| Crystal | Space group | System | measured | Theory | Calculated band gap [eV] |
|---|---|---|---|---|---|
| thallium tetrafluoroaluminate (TlAlF₄) | P4/mmm, no. 123 | - | - | GW (G0W0 from PBE) | 6.87 |
| I1 La2 Ni2 | P6̄m2, no. 187 | - | - | DFT-PBEsol | 0.00 |
| In1 O3 Sc1 | R3c, no. 161 | - | - | revPBE | 2.73 |
| Al1 In1 N4 Y2 | P3m1, no. 156 | - | - | HSE06@PBE | 2.09 |
| Ge2 Sc2 Se5 | P3̄m1, no. 164 | - | - | hybrid DFT (HSE06) | 1.26 |
| SnSi3C4 | P3m1 | - | - | PBE+D3 | 1.09 |
| AlIn2GaTe3Se | Immm | - | - | LAK | 0.00 |
| 3R-molybdenum(IV) selenide | - | atomically thin sheet, 2 layers | MoSe2 (3-layer polytype, R3m): optical gap 1.4 eV (nanostructure, 2 layers, 4 K, photoluminescence) | HSE06@PBE | 1.60 |